DFT results

Task: estimate the DFT (PBE) result for huntite-type GdFe3(BO3)4.
Answer: average volume per atom 10.3 Å³/atom
Measurements on it find a volume of 9.87 Å³/atom (297 K, diffraction).

Task: estimate the DFT-LDA result for Ba3Zr2S7 [P42/mnm, No. 136].
Answer: average volume per atom 25.3 Å³/atom
Experiment gives it a volume of 26.32 Å³/atom (153 K, diffraction).